At the MACE-MPA-0 (machine-learned potential) level, the (100) surface plane of cassiterite (SnO<sub>2</sub>) (12.1 Å thick film) shows a specific surface energy of 1.14 J/m^2. At the r2SCAN meta-GGA level, Mo<sub>Cr</sub> in cubic Laves phase NbCr<sub>2</sub> (1 out of 16) (remark: doubtful) shows a density of states N(E) averaged over approximately E<sub>F</sub> ± 0.4 eV of 0.933 states/eV per atom. At the PBEsol+D3(BJ) level, a two-dimensional crystal of 4H-CdI<sub>2</sub> [P6<sub>3</sub>mc] (1L nanosheet) shows a hole conductivity effective mass (directional harmonic mean) of 0.755 m_e. At the DFT (PBE) level, Pb2SSe [R-3m] shows a theoretical E<sub>g</sub> of 0.46 eV. In experiments on PbS0.5Se0.5 (alloy, Fm-3m), the band gap is 0.33 eV (300 K). According to r²SCAN+rVV10, a sheet of MgIn2Se4 [R-3m] (2 layers) has a theoretical E<sub>g</sub> of 0.94 eV. At the PBE+D3 level, a slab cut parallel to the (110) plane of BP (about 8 Å thick, with arsenic in place of the outermost phosphorus) shows an electron affinity of 4.81 eV. According to DFT-LDA, a two-dimensional crystal of GeSb<sub>2</sub>SeTe<sub>3</sub> (remark: doubtful) has an electron affinity of 4.93 eV. At the DFT (PBEsol) level, HfZr<sub>2</sub>N<sub>3</sub>(001) surface [Immm] (19.3 Å thick film) shows a specific surface energy of 2.83 J/m^2. According to r2SCAN meta-GGA, Xe<sub>i</sub> (q = 0) in filled skutterudite LaRu<sub>4</sub>P<sub>12</sub> (34-atom supercell, referenced to the pure elements) has a ΔE<sub>f</sub> of 11.90 eV. At the DFT (PBE) level, a neutral B interstitial in In2GaB3N3P3 [P31m] (36-atom cell, from the pure elements) shows a ΔE<sub>f</sub> of 3.11 eV. At the PBE0@PBE level, Rb<sub>3</sub>TaO<sub>8</sub> [I-42m] shows a theoretical E<sub>g</sub> of 6.58 eV. According to r2SCAN meta-GGA, ordered TlAlPSb<sub>0.75</sub>As<sub>0.25</sub> [P3m1] has a ΔH<sub>f</sub> of -0.08 eV per atom. At the DFT (PBE) level, a neutral Ru vacancy (site 2 of 2) in WMoRu6 [P-6m2] (24-atom cell, from the pure elements) shows a ΔE<sub>f</sub> of 2.76 eV. At the PBE+D3(BJ) level, V<sub>Ge</sub> (q = 0) in a sheet of GeSe<sub>2</sub> (36-atom host supercell) shows an electron affinity of 4.65 eV. At the DFT (PBE) level, a (100) film of AgAl3 (about 10 Å thick ({111} on the underlying cubic axes)) shows a work function of 4.05 eV. At the PET-MAD-S 1.6 (machine-learned potential) level, ordered Al<sub>0.625</sub>Ga<sub>0.375</sub>As<sub>0.5</sub>Sb<sub>0.5</sub> [Pm] shows an isotropic aggregate V<sub>P</sub> of 4.762 km/s, a transverse sound velocity v<sub>t</sub> of the polycrystalline aggregate of 2.712 km/s and a Debye temperature Θ<sub>D</sub> from the average sound velocity of 302.7 K. According to DFT-LDA, Se substituting for As (6-fold site) in As2S3 [C2/m] (1 in 12) (remark: doubtful: it includes the strain energy of another functional's geometry) has a substitutional energy of 1.51 eV. At the DFT (PBEsol) level, the (100) surface of MgNi2P [Pnma] (16.0 Å film) shows a specific surface energy of 1.64 J/m^2. According to DFT (PBEsol), La<sub>2</sub>Y<sub>2</sub>Sc<sub>3</sub>AlO<sub>12</sub> [P-4] has a density of 5.596 g/cc, a mean distance to the closest neighbouring atom of 2.055 Å, a lattice parameter a of 5.511 Å, a unit-cell parameter c of 7.907 Å, an average distance from Al to its 6 nearest neighbors of 1.921 Å and an average distance from Sc to its 6 nearest neighbors of 2.049 Å. According to PBE+D3(BJ), ordered GaTe<sub>0.25</sub>Se<sub>0.75</sub> [P3m1] has a lattice parameter a of 3.857 Å and a unit-cell parameter c of 15.99 Å. According to DFT (PBEsol), CoAl(11-20) surface [P-6m2] (4.1 Å thick film) has a density of states N(E) averaged over approximately E<sub>F</sub> ± 0.2 eV of 1.300 states/eV per atom and a max. atomic spin moment m<sub>s</sub> of 1.067 μB. According to HSE06@PBE, ordered PbMg<sub>2</sub>I<sub>5.5</sub>Br<sub>0.5</sub> [Pm] has a theoretical E<sub>g</sub> of 3.02 eV. According to MACE-MPA-0 (machine-learned potential), Ge<sub>i</sub> (q = 0) in ordered Sn<sub>0.25</sub>Si<sub>0.25</sub>Ge<sub>0.5</sub> [Pmn2<sub>1</sub>] (32-atom supercell, referenced to the pure elements) has a ΔE<sub>f</sub> of 2.18 eV. According to RPBE, a two-dimensional crystal of HfPtS<sub>2</sub>Te<sub>2</sub> [Pm] (2 layers thick) has a density of states N(E) averaged over approximately E<sub>F</sub> ± 0.2 eV of 0.234 states/eV per atom.